AgAlTe2 (I-42d), at 1.5 GPa by DFT-PBEsol -> cell volume per atom 29.2 Å³ per atom [lab value: AgAlTe2 (I-42d) at ambient pressure: volume = 29.31 Å³/atom (diffraction)]
HgZn2CdSe3Te (Cm), ordered Cm structure with 50% unlike-atom pairs by DFT-PBEsol -> formation energy per atom -0.44 eV atom⁻¹
Ta3Rh (Cmcm) by r2SCAN+SOC -> formation energy per atom -0.23 eV atom⁻¹
PdSn4 (Ccce), +3% uniaxial strain along [100], other dimensions held by WC (remark: doubtful) -> electronic DOS in a window of about ±0.2 eV centered on the Fermi energy 0.430 states/eV per atom
HfMnC (P-62m), -1.6% biaxial strain in the (0001) plane by revTPSS -> electronic DOS in a window of about ±0.2 eV centered on the Fermi energy 0.551 states/eV per atom
TiSSe, sheet, +2% uniaxial strain in its plane, at right angles to a shortest lattice vector by GFN1-xTB (tight binding) (remark: without LO-TO splitting) -> maximum zone-center phonon frequency (no LO-TO splitting) 302 1/cm
AgLi2AsI6 (R-3), at a pressure of 4 GPa by hybrid DFT (HSE06) (remark: doubtful) -> electron band mass 0.39 m0
C18H19F2FeN6O3S2 (Cc) by r2SCAN+rVV10 (remark: without LO-TO splitting) -> maximum zone-center phonon frequency (no LO-TO splitting) 3666 1/cm
PdBaSi (P2_13) by DFT (r2SCAN) -> cell volume per atom 25.1 Å³ per atom
AlIn2P3 (C2/m) by r2SCAN+rVV10 -> electronic DOS in a window of about ±0.2 eV centered on the Fermi energy 0.298 states/eV per atom
ZrSn3S5Te3 (P3m1), at 0.5 GPa by TM -> computed band gap 0.00 eV
TlBi2 (P6/mmm) by MACE-MPA-0 (machine-learned potential) -> cell volume per atom 32.3 Å³ per atom